Compound  Space group  Functional  Remark  Result  experiment
K₂Ca₂CuO₂(CO₃)₂  Fmmm  r2SCAN linear response, mean field  -  mean-field T_N from linear-response exchange constants 410 K  -
MnRuPt₈  P4/m  r2SCAN meta-GGA  -  E_f -0.17 eV/atom  -
half-Heusler YbAuBi  -  r2SCAN meta-GGA  -  density 11.84 g/cm^3; energy relative to competing phases -83 meV/atom; E_coh 3.38 eV/atom; density of states at the Fermi level 0.21 per eV per atom  -
SrCa3PtO6  R-3c  r2SCAN meta-GGA  -  cell volume per atom 13.3 Å³/atom  -
Co2SiO4  Pnma  r2SCAN+U  -  density 4.71 g/cm^3; energy relative to competing phases -20 meV/atom  density = 4.63 g/cm³ (orthorhombic, 298 K)
Cs₃FeS₃  P6₃/m  r2SCAN meta-GGA  -  E_f -1.08 eV/atom  -
tetragonal LaOF  -  HSE06 hybrid DFT  -  cell volume per atom 16.1 Å³/atom  volume = 16.32 Å³/atom (diffraction)
Mn₂Ir₄P  I4/mmm  r2SCAN meta-GGA  -  net magnetic moment μ 0.00 μB/atom  -
KYb₂NiO₅  P4/mbm  a learned potential, on a structure that the potential relaxed and DFT didn't  -  MLIP-relaxed volume (no DFT relaxation) 12.29 Å³/atom; MLIP formation energy (MLIP-relaxed structure, no DFT relaxation) -2.588 eV/atom; MLP-predicted formation energy with respect to competing phases for a structure relaxed by the MLP only, without DFT 81 meV/atom  -
NbNCl  Pmmn  HSE06+D3  -  E_f -1.21 eV/atom  -
LiCa2CuN2  Pmmm  r2SCAN meta-GGA  -  cell volume per atom 15.3 Å³/atom  -
Cs₂AgCrI₆  R-3m  r2SCAN+rVV10  -  cell volume per atom 38.5 Å³/atom  -
Eu(OH)₂·H₂O  Pmc2₁  r2SCAN+U, with Eu²⁺ and U = 5 eV  -  lowest empty 4f level in r2SCAN+U 13.6 eV; highest filled 4f level in r2SCAN+U 3.0 eV  -
La₂NiO₄  I4/mmm  DFT (PBEsol)  -  frontier d-electron bandwidth W 4.37 eV; largest hopping integral in the frontier d bands 0.467 eV; on-site energy spread within the frontier d manifold 1.55 eV  -
Li₄Mn₄NiAs₄  Cm  r2SCAN meta-GGA  -  cell volume per atom 16.5 Å³/atom  -
NaZn₄Sb₂As  R-3m  r2SCAN meta-GGA  -  E_f -0.20 eV/atom  -
Gd₄N₂S₃  C2/m  r2SCAN meta-GGA  -  maximum local magnetic moment 6.84 μB; μ_0M 0.00 T; lowest energy among non-FM spin configurations, referenced to FM -4 meV per magnetic atom  -
Mn₂(OH)₃I  P2₁/m  r2SCAN+U+V (U and V by linear response)  -  highest r2SCAN+U+V on-site magnetic moment 4.29 μB  -
gamma-CaSO₄  P6₂22  DFT (PBE)  -  net magnetic moment μ 0.00 μB/atom  -
EuPtBi  F-43m  r2SCAN+rVV10  -  density 11.61 g/cm^3; energy relative to competing phases 71 meV/atom; E_coh 4.55 eV/atom; density of states at the Fermi level 1.61 per eV per atom  -
Sc₂Pb  Pnma  r2SCAN meta-GGA  the magnetic order is undecided  maximum local magnetic moment 0.21 μB; μ_0M 0.00 T; abs((N_↑ − N_↓)/(N_↑ + N_↓)) at E_F 0.0 %; lowest energy among non-FM spin configurations, referenced to FM 0.0 meV per magnetic atom  -
Pt₂CuAl  Cmmm  r2SCAN meta-GGA  -  cell volume per atom 13.8 Å³/atom  -
Ti₂Cu₂Sn  P4/mbm  r2SCAN meta-GGA  the magnetic order is undecided  net magnetic moment μ 0.00 μB/atom  -
PbMn₂O₃(CO₃)  R-3  r2SCAN+rVV10  -  net magnetic moment μ 0.00 μB/atom  -